NbAgNi<sub>4</sub> in F-43m / DFT (r2SCAN) / theoretical band-gap energy: 0.00 eV
YTi<sub>2</sub>N<sub>3</sub> in P-3m1 / HSE03+SOC / theoretical band-gap energy: 0.00 eV
LaTiPt<sub>2</sub>Ga in I-4m2 / PET-MAD-S 1.6 (machine-learned potential) (remark: without LO-TO splitting) / highest phonon wavenumber at q = 0 (without LO–TO splitting): 228 cm^-1
NbWRu₆Si₄ in No. 139, at 2 GPa / DFT (PBEsol) / electronic density of states near the Fermi level (within about 0.4 eV): 0.497 states/eV per atom
tetragonal Rh₂ZnB₂ in No. 139 / DFT (PBEsol) / ρλ perpendicular to the c-axis: 15.05 10⁻¹⁶ Ω m² / ρ<sub>0λ</sub> along c: 56.41 10⁻¹⁶ Ω m² / isotropic Poisson ratio (VRH): 0.293 / longitudinal acoustic velocity (polycrystalline average): 6.334 km s⁻¹ / S-wave velocity of the polycrystalline material: 3.427 km s⁻¹ / Debye characteristic temperature from elastic data: 516.7 K
YScAu in I4mm / SevenNet-l3i5 (machine-learned potential) / c<sub>44</sub>: 22.11 GPa / isotropic Poisson ratio (VRH): 0.343 / longitudinal acoustic velocity (polycrystalline average): 3.187 km s⁻¹ / S-wave velocity of the polycrystalline material: 1.559 km s⁻¹ / Debye characteristic temperature from elastic data: 180.2 K
Ba<sub>2</sub>CdTe<sub>2</sub>F<sub>2</sub> in P-4m2, fixed Ba<sub>2</sub>ZnTe<sub>2</sub>F<sub>2</sub> cell / PBE0 / theoretical direct gap E<sub>g</sub>,dir: 3.398 eV
ordered Cd<sub>0.6</sub>Hg<sub>0.4</sub>S in R3m, under uniaxial strain of -1% in the [0001] direction / hybrid DFT (HSE06) / a: 4.186 Å / unit cell dimension c: 50.56 Å / volumetric mass density: 5.836 g cm⁻³ / mean distance to the closest neighbouring atom: 2.549 Å / shortest Hg nearest-neighbour distance: 2.556 Å / longest Hg bond length in the first coordination shell: 2.561 Å
dibarium germanate in I4/mmm / rMGGAC / theoretical band-gap energy: 3.64 eV
NaInP2Se3S3 in P1, on the lattice of NaAlP2Se3S3 / mBJ / theoretical band-gap energy: 2.56 eV
TiTaCu<sub>2</sub> in P-6m2 / EAM (force field) / c<sub>11</sub>: 98.67 GPa / c<sub>12</sub>: 173.7 GPa / c<sub>13</sub>: 54.88 GPa / c<sub>33</sub>: 205.5 GPa / c<sub>44</sub>: 31.67 GPa
Sc<sub>3</sub>HfNb<sub>2</sub>P<sub>6</sub> in C2/m / DFT (r2SCAN) / V/N: 17.6 Å³/atom
CaInI<sub>3</sub> in Cmcm / DFT (PBEsol) / V/N: 37.6 Å³/atom
BeCd4Se5 in I-4 / DFT (PBEsol) / lowest optical-branch frequency at the BZ center (negative for an imaginary mode): 51.16 cm^-1
ordered Mg<sub>0.5</sub>Cd<sub>0.5</sub>S in I-42d / PET-MAD-S 1.6 (machine-learned potential) / V/N: 23.9 Å³/atom
W<sub>3</sub>Ir<sub>5</sub> in Amm2, fixed V<sub>3</sub>Ir<sub>5</sub> cell / MS-PBEl / electronic density of states near the Fermi level (within about 0.2 eV): 0.496 states/eV per atom
Ti4Zr in I4/m / hybrid DFT (HSE06) / c<sub>33</sub>: 151.1 GPa / c<sub>44</sub>: 78.38 GPa / isotropic Poisson ratio (VRH): 0.299 / longitudinal acoustic velocity (polycrystalline average): 5.913 km s⁻¹ / S-wave velocity of the polycrystalline material: 3.168 km s⁻¹ / Debye characteristic temperature from elastic data: 398.6 K
CsRb<sub>2</sub>VO<sub>4</sub> in I-42m, under 2.5 GPa / DFT (r2SCAN) (remark: without LO-TO splitting) / highest phonon wavenumber at q = 0 (without LO–TO splitting): 840 cm^-1
LiSi<sub>2</sub>P<sub>3</sub> in Imm2 / SCAN+rVV10 / enthalpy of formation: -0.37 eV/atom
CuGaAl in P4/nmm / DFT (r2SCAN) / ρ(300 K): 6.0 μΩ cm
Ag2SnSeTe2 in Cmc21 / DFT (r2SCAN) (remark: without LO-TO splitting) / highest phonon wavenumber at q = 0 (without LO–TO splitting): 196 cm^-1
hcp metallic silver in P6<sub>3</sub>/mmc / r2SCAN+SOC / electronic density of states near the Fermi level (within about 0.4 eV): 0.273 states/eV per atom
FeRu<sub>3</sub>Al<sub>4</sub> in P4/mmm / DFT-LDA / electronic density of states near the Fermi level (within about 0.2 eV): 0.866 states/eV per atom / spin polarization near the Fermi level: -24.32 % / maximum local spin moment: 1.405 μ_B
Cd<sub>4</sub>SeO<sub>3</sub> in P-43m / PBEsol+D3 / enthalpy of formation: -0.84 eV/atom
ZnLaLuSiO6 in R3 / DFT (PBEsol) / hole effective mass (harmonic mean over directions): 2.073 m_e / Voigt–Reuss–Hill shear modulus: 73.65 GPa / isotropic Young's modulus in the Voigt–Reuss–Hill (VRH) scheme: 192.9 GPa / c<sub>11</sub>: 294.9 GPa / c<sub>12</sub>: 139.1 GPa / c<sub>13</sub>: 93.66 GPa
BeCd<sub>4</sub>SSe<sub>4</sub> in R3m / DFT (PBEsol) / V/N: 25.1 Å³/atom
ordered Rb<sub>1.5</sub>K<sub>0.5</sub>Se in P-4m2 / DFT (r2SCAN) / theoretical direct gap E<sub>g</sub>,dir: 2.265 eV
elemental rhodium / SCAN+rVV10 / V/N: 13.4 Å³/atom; vs experiment: volume = 13.75 Å³/atom (diffraction)
Ni7Ag in Fm-3m, on the lattice of Pd7Ag / DFT (r2SCAN) / lowest optical-branch frequency at the BZ center (negative for an imaginary mode): 32.14 cm^-1
CsRbLiSb in P2<sub>1</sub>/m / SevenNet-0+D3(BJ) (machine-learned potential) (remark: doubtful: it relaxed to a cell whose proportions differ from the given one's by over 8%) / enthalpy of formation: -0.44 eV/atom
MgZr<sub>4</sub>InC<sub>2</sub> in P-6m2 / DFT-LDA / enthalpy of formation: -0.64 eV/atom
FeCu<sub>3</sub>C<sub>6</sub>N<sub>6</sub> in P-31m / PBEsol+SOC / electronic density of states near the Fermi level (within about 0.4 eV): 0.475 states/eV per atom / maximum local spin moment: 0.541 μ_B / maximum on-site orbital magnetic moment (absolute value): 0.086 μ_B